crystal & symmetry & case & experimental value & method & remark & result \\
\hline
ordered WS0.75Se1.25 & Cm, monoclinic & under biaxial strain of +1.5% in the (100) plane & - & CHGNet 0.3.0+D3(BJ) (machine-learned potential) & - & average volume per atom 19.3 Å³ per atom \\
ordered Ge0.5Si0.5O2 & P321, trigonal & - & - & DFT (PBEsol) & - & computed energy gap 3.59 eV \\
barium scandium tantalum oxide Ba2ScTaO6 & P4/mmm, tetragonal & -3.6% biaxial (001) strain at constant perpendicular cell length & - & DFT (PBEsol) & doubtful & average ε∞ 5.152; long-wavelength index of refraction (isotropic average) 2.270 \\
vanadium tin platinum sulfide VSn2PtS8 & - & nanosheet, biaxially strained in plane by -0.8% & - & DFT (PBE) & - & vacuum work function 5.89 eV \\
Si2CGe & Cm, monoclinic & -1.5% biaxial (001) strain at constant perpendicular cell length & - & rVV10 & - & electronic DOS in a window of about ±0.2 eV centered on the Fermi energy 0.337 states/eV per atom; average in-plane stress (σxx + σyy)/2 (tensile > 0) -2.279 GPa \\
Sr2SnNbO6 & P4/mmm & - & - & DFT (PBE) & - & average volume per atom 14.0 Å³ per atom \\
strontium cadmium fluoride Sr3CdF8 & Pm-3m, cubic & constrained to the Ca3CdF8 lattice & - & HSE06@PBE & - & computed energy gap 7.42 eV \\
ferroelectric lithium niobate & - & - & smallest direct gap = 4.12 eV (optical absorption) & GW (G0W0@PBE) & - & computed lowest direct band-gap energy E_dir 5.032 eV \\
ordered GaAs0.625Sb0.375 & Cm, monoclinic & +0.5% [001] uniaxial strain & - & DFT (PBE) & - & largest As–ligand distance in the first coordination shell 2.561 Å; strain averaged over the two transverse directions -0.111 % \\
copper aluminum gallium oxide Cu2AlGaO4 & P-3m1, trigonal & - & - & DFT (PBEsol) & - & modulus of rigidity (Hill average) 70.62 GPa; Young's modulus (Voigt–Reuss–Hill average) 186.6 GPa; C11 267.9 GPa; C12 82.57 GPa; C13 102.5 GPa \\
aluminum hafnium niobium oxide AlHf2NbO8 & I-4, tetragonal & - & - & HSE06@PBE & - & computed lowest direct band-gap energy E_dir 5.274 eV \\
MoTaTe4 & P-6m2 & -1% biaxial strain in the (0001) plane & - & rev-vdW-DF2 & - & unit-cell edge length a 3.570 Å; unit-cell parameter c 13.99 Å; density 8.469 g/cm³; mean nearest-neighbor separation 2.762 Å; smallest first-neighbour distance of tellurium 2.737 Å; largest Te–ligand distance in the first coordination shell 2.786 Å \\